First-principles data

According to r2SCAN meta-GGA, BaSrPdAg (space group F-43m) has a volume per atom of 29.5 Å^3/atom.
At the r2SCAN+rVV10 level, Bi4 S3 Se1 Te2 (space group R3m, no. 160) shows a volume per atom of 29.3 Å^3/atom.
According to DFT (PBEsol), Ag1 O5 S1 Sc1 (space group C2/c, no. 15) has a volume per atom of 13.1 Å^3/atom.
According to r2SCAN meta-GGA, TaWAs2 (space group Imm2) has a volume per atom of 16.8 Å^3/atom.
At the MACE-MPA-0+D3(BJ) (machine-learned potential) level, Hf1 S4 Sn1 (space group P3m1, no. 156) (-0.75% equibiaxial strain in (0001)) shows a volume per atom of 21.6 Å^3/atom.
At the HSE06 hybrid DFT level, Al1 As1 Ga1 P1 (space group R3m, no. 160) (uniaxial strain ε = -3% along [0001]) shows a volume per atom of 21.2 Å^3/atom.
According to HSE06 hybrid DFT, Hg1 Ti2 (space group I4/mmm, no. 139) has a volume per atom of 18.0 Å^3/atom.
At the DFT (PBEsol) level, MnZnGa (space group P4/nmm) shows a volume per atom of 14.2 Å^3/atom.
According to r2SCAN+SOC, Ba1 Hf1 P2 (space group R-3m, no. 166) has a volume per atom of 24.5 Å^3/atom.
According to r2SCAN meta-GGA, Ag1 Na1 Se1 (space group P63/mmc, no. 194) has a volume per atom of 22.2 Å^3/atom.
According to DFT-LDA, Bi1 I1 S1 (space group P3m1, no. 156) has a volume per atom of 30.6 Å^3/atom. Experiment gives Bi1 I1 S1 (Pnma) a volume of 29.62 Å³/atom (diffraction).
According to r2SCAN+D3(BJ)-ATM, Ga2 Ge1 Pd2 (space group P-3m1, no. 164) has a volume per atom of 16.3 Å^3/atom.